First-principles data

Calculations on Mo substituting for Cd in chalcopyrite CdGeAs2 in I-42d (1 in 8) with PBE0 yield a calculated widest gap near the Fermi level of 0.937 eV and a calculated gap between filled and empty levels of 0.937 eV. When undoped CdGeAs2 (chalcopyrite, I-42d) is measured, the band gap is 0.53 eV (298 K).
Calculations on a neutral missing oxygen atom (v_O) (site 3 of 3) in KTaO₃ in #65 (30-atom simulation cell) with DD-RSH-CAM (remark: doubtful: the moment doesn't fit the electron count, so bands are partly filled on this k-mesh) yield a calculated widest gap near the Fermi level of 3.459 eV, a calculated gap between filled and empty levels of 0.000 eV, a net spin moment of the cell of 1.75 μB and a largest spin moment on one atom of 0.146 μB. Measurements on KTaO3 (Pm-3m) find a band gap of 3.5 eV (n-type).
With M05, we obtain for a sulfur-for-oxygen substitution (S_O) (3-fold site) in Sr₂InTaO₆ in #12 (1/24 substitution) a calculated widest gap near the Fermi level of 5.722 eV and a calculated gap between filled and empty levels of 5.722 eV. Experimentally, undoped Sr2InTaO6 (P21/c) has a band gap of 3.84 eV (powder, diffuse reflectance).
With DFT (PBEsol), we obtain for a neutral tungsten antisite on the sodium site (W_Na) in KNaWO₂F₄ in #129 (36-atom simulation cell) (remark: doubtful: the moment doesn't fit the electron count, so bands are partly filled on this k-mesh) a calculated widest gap near the Fermi level of 1.417 eV and a calculated gap between filled and empty levels of 0.000 eV.
With evGW@r2SCAN, we obtain for orthorhombic SrGe₂ a calculated widest gap near the Fermi level of 0.969 eV and a calculated gap between filled and empty levels of 0.969 eV.
With hybrid DFT (HSE06), we obtain for Al₂AsSb in #6 a calculated widest gap near the Fermi level of 1.315 eV and a calculated gap between filled and empty levels of 1.315 eV.
Calculations on Li₂CaPbCl₆ in #146 with hybrid DFT (HSE06) yield a calculated widest gap near the Fermi level of 5.257 eV and a calculated gap between filled and empty levels of 5.257 eV.
Calculations on skippenite (Bi₂Se₂Te) with r2SCAN+D3(BJ) yield a calculated widest gap near the Fermi level of 1.039 eV and a calculated gap between filled and empty levels of 1.039 eV. In the lab, Bi2Se2Te (alloy, R-3m) shows a band gap of 0.25 eV (ARPES at 10-80 K).
With DFT (r2SCAN), we obtain for a zinc-for-cadmium substitution (Zn_Cd) (site 2 of 2) in Ba₂Cd₂As₃ in #12 (1/12 substitution) a calculated widest gap near the Fermi level of 0.336 eV and a calculated gap between filled and empty levels of 0.336 eV.
With hybrid DFT (HSE06), we obtain for a cadmium-for-aluminum substitution (Cd_Al) in CsAlSe₂ in #40 (1/8 substitution) (remark: doubtful: the run may have ended in a false, metastable or unconverged electronic or spin state) a calculated widest gap near the Fermi level of 3.064 eV and a largest spin moment on one atom of 0.223 μB.
With DFT (r2SCAN), we obtain for F substituting for O (site 2 of 4) in Cd2SnSi2O8 in C2/m (1 in 16) a calculated widest gap near the Fermi level of 1.070 eV and a calculated gap between filled and empty levels of 0.000 eV.
With SG4, we obtain for a neutral missing gallium atom (v_Ga) (site 1 of 2) in In₃GaP₄ in #160 (48-atom simulation cell) a calculated widest gap near the Fermi level of 0.270 eV and a calculated gap between filled and empty levels of 0.000 eV. Measurements on In0.75Ga0.25P (P63mc) find a band gap of 1.6 eV (nanostructure, 10 K, photoluminescence assigned to band-to-band emission).